Simulation summary

Calculations on TlGaSe2 in I4/mcm with G0W0 with the Wannier-Mott model (from r2SCAN) (remark: with the binding by the Wannier-Mott model) yield a computed optical gap by G0W0 and the Bethe-Salpeter equation of 1.42 eV and an energy of the lowest direct exciton by G0W0 and the Bethe-Salpeter equation of 1.42 eV. As measured, TlGaSe2 (C2/c) has a band gap of 1.93 eV.
With G0W0 with the Bethe-Salpeter equation (from r2SCAN), we obtain for Sr2PbO4 in Pbam (remark: estimated for the indirect exciton, with the direct one at 2.86 eV) a computed optical gap by G0W0 and the Bethe-Salpeter equation of 2.77 eV. Experimentally, it has a band gap of 1.75 eV (orthorhombic Pbam, powder, 300 K, UV-Vis diffuse reflectance).
Calculations on scheelite zirconium germanate with G0W0 with the Bethe-Salpeter equation (from r2SCAN) (remark: estimated for the indirect exciton, with the direct one at 5.77 eV) yield a computed optical gap by G0W0 and the Bethe-Salpeter equation of 5.63 eV.
With G0W0 with the Bethe-Salpeter equation (from r2SCAN), we obtain for Mg2TeO5 in C2/c (remark: estimated for the indirect exciton, with the direct one at 4.94 eV) a computed optical gap by G0W0 and the Bethe-Salpeter equation of 4.80 eV.
With G0W0 with the Bethe-Salpeter equation (from r2SCAN), we obtain for Ga2MoO6 in P42/mnm a computed optical gap by G0W0 and the Bethe-Salpeter equation of 1.77 eV, an energy of the lowest direct exciton by G0W0 and the Bethe-Salpeter equation of 1.77 eV and a computed binding energy of the exciton that the optical gap counts of 0.27 eV.
With G0W0 with the Bethe-Salpeter equation (from r2SCAN), we obtain for Ba(C2H2O4)(C2O4)·2H2O in C2/c a computed optical gap by G0W0 and the Bethe-Salpeter equation of 4.04 eV, an energy of the lowest direct exciton by G0W0 and the Bethe-Salpeter equation of 4.08 eV and a computed binding energy of the exciton that the optical gap counts of 3.11 eV.
Calculations on Ca4Ta2O9 in P-3c1 with G0W0 with the Bethe-Salpeter equation (from r2SCAN) yield a computed optical gap by G0W0 and the Bethe-Salpeter equation of 5.70 eV, an energy of the lowest direct exciton by G0W0 and the Bethe-Salpeter equation of 5.70 eV and a computed binding energy of the exciton that the optical gap counts of 1.34 eV.
Calculations on Ca3GeO in Pnma with G0W0 with the Wannier-Mott model (from r2SCAN) (remark: with the binding by the Wannier-Mott model) yield a computed optical gap by G0W0 and the Bethe-Salpeter equation of 0.94 eV and an energy of the lowest direct exciton by G0W0 and the Bethe-Salpeter equation of 0.94 eV. Measurements on Ca3GeO (Imma) find a band gap of 0.8 eV (powder, diffuse reflectance).
Calculations on rutile germanium dioxide in P42/mnm with G0W0 with the Wannier-Mott model (from r2SCAN) (remark: with the binding by the Wannier-Mott model) yield a computed optical gap by G0W0 and the Bethe-Salpeter equation of 4.21 eV and an energy of the lowest direct exciton by G0W0 and the Bethe-Salpeter equation of 4.21 eV. In experiments on GeO2 (P42/mnm), the band gap is 4.68 eV (rutile, 10 K, optical absorption).
With G0W0 with the Bethe-Salpeter equation (from r2SCAN), we obtain for lithium pyrosilicate in P-421m (remark: estimated for the indirect exciton, with the direct one at 7.31 eV) a computed optical gap by G0W0 and the Bethe-Salpeter equation of 7.11 eV.
Calculations on orthorhombic BiSbSe3 in Pnma with G0W0 with the Wannier-Mott model (from r2SCAN) (remark: estimated for the indirect exciton, with the direct one at 1.48 eV, and with the binding by the Wannier-Mott model) yield a computed optical gap by G0W0 and the Bethe-Salpeter equation of 1.41 eV.
With G0W0 with the Bethe-Salpeter equation (from r2SCAN), we obtain for K2SO4 in Pnma a computed optical gap by G0W0 and the Bethe-Salpeter equation of 7.75 eV, an energy of the lowest direct exciton by G0W0 and the Bethe-Salpeter equation of 7.75 eV and a computed binding energy of the exciton that the optical gap counts of 1.30 eV.
With G0W0 with the Wannier-Mott model (from r2SCAN), we obtain for BaHfN2 in P4/nmm (remark: with the binding by the Wannier-Mott model) a computed optical gap by G0W0 and the Bethe-Salpeter equation of 2.41 eV and an energy of the lowest direct exciton by G0W0 and the Bethe-Salpeter equation of 2.42 eV. As measured, BaHfN2 (P4/nmm) has a band gap of 2.17 eV (polycrystal, optical absorption edge).
With G0W0 with the Wannier-Mott model (from r2SCAN), we obtain for Hf2N2S in P-3m1 (remark: estimated for the indirect exciton, with the direct one at 2.97 eV, and with the binding by the Wannier-Mott model) a computed optical gap by G0W0 and the Bethe-Salpeter equation of 1.83 eV.
With G0W0 with the Bethe-Salpeter equation (from r2SCAN), we obtain for Y3AlO6 in Cmc21 (remark: estimated for the indirect exciton, with the direct one at 6.21 eV) a computed optical gap by G0W0 and the Bethe-Salpeter equation of 6.07 eV.
Calculations on As2Te2Se in R-3m with G0W0 with the Wannier-Mott model (from r2SCAN) (remark: with the binding by the Wannier-Mott model) yield a computed optical gap by G0W0 and the Bethe-Salpeter equation of 0.62 eV and an energy of the lowest direct exciton by G0W0 and the Bethe-Salpeter equation of 0.62 eV. In the lab, As2Te2Se (amorphous) shows an optical gap of 0.83 eV (298 K, photon energy where absorption coefficient is about 8 cm-1, optical transmission).